compound, space group, case, experiment, method, result
Pb₂SnS₂Se, #139, -, -, PBEsol, shear modulus (Hill average) 30.89 GPa; Young's modulus (Hill average) 78.68 GPa; elastic constant C11 98.08 GPa; elastic constant C12 60.83 GPa; elastic constant C13 14.22 GPa; elastic constant C33 146.1 GPa
ordered Mg₀.₅Cd₀.₅Ag, #225, -, -, PET-OMAD-S (machine-learned potential), shear modulus (Hill average) 21.81 GPa; Young's modulus (Hill average) 59.99 GPa; elastic constant C11 85.41 GPa; elastic constant C12 77.51 GPa; elastic constant C44 55.21 GPa; Poisson's ratio (Hill average) 0.375
TaNbC2, P4/mmm, -, -, PET-MAD-S 1.6 (machine-learned potential), shear modulus (Hill average) 134.1 GPa; Young's modulus (Hill average) 337.9 GPa; elastic constant C11 401.9 GPa; elastic constant C12 231.9 GPa; elastic constant C13 67.75 GPa; elastic constant C33 574.8 GPa
AlNi, #166, -, "AlNi (Pm-3m): shear modulus 71.5 GPa (polycrystal, 295 K); AlNi (B2, Pm-3m): Young's modulus 206 GPa", PET-OMAD-S (machine-learned potential), shear modulus (Hill average) 60.81 GPa; Young's modulus (Hill average) 158.9 GPa; elastic constant C11 218.2 GPa; elastic constant C12 95.49 GPa; elastic constant C13 70.97 GPa; elastic constant C33 335.0 GPa
BN, F-43m, at 20 GPa, "BN (F-43m) at ambient pressure: C11 820 GPa; BN (cubic (c-BN), F-43m) at ambient pressure: C12 190 GPa; BN (cubic, F-43m) at ambient pressure: shear modulus 405 GPa (polycrystal, 298 K, binderless sintered, grain size 2-12 um), Young's modulus 900 GPa, C44 480 GPa", PBE, shear modulus (Hill average) 416.4 GPa; Young's modulus (Hill average) 951.4 GPa; elastic constant C11 870.3 GPa; elastic constant C12 229.8 GPa; elastic constant C44 496.4 GPa
3R-LaCuO₂, -, -, -, LDA, shear modulus (Hill average) 26.78 GPa; Young's modulus (Hill average) 74.75 GPa; elastic constant C11 176.7 GPa; elastic constant C12 78.87 GPa; elastic constant C13 88.08 GPa
Cs₂PdC₂, #164, -, -, PBEsol, shear modulus (Hill average) 13.14 GPa; Young's modulus (Hill average) 34.79 GPa; elastic constant C11 33.66 GPa; elastic constant C12 18.11 GPa; elastic constant C13 10.03 GPa; elastic constant C33 226.7 GPa
hcp Mg, P63/mmc, at 0.5 GPa, "Mg (P63/mmc) at ambient pressure: shear modulus 16.2 GPa (polycrystal, drawn, annealed), Young's modulus 44.8 GPa (cast), C12 24.9 GPa (single crystal); Mg (hcp, P63/mmc) at ambient pressure: C11 60 GPa (single crystal), C13 21.8 GPa, C33 61.7 GPa (single crystal, 298 K)", PET-OMAD-S (machine-learned potential), shear modulus (Hill average) 20.45 GPa; Young's modulus (Hill average) 51.91 GPa; elastic constant C11 65.96 GPa; elastic constant C12 26.95 GPa; elastic constant C13 20.06 GPa; elastic constant C33 71.32 GPa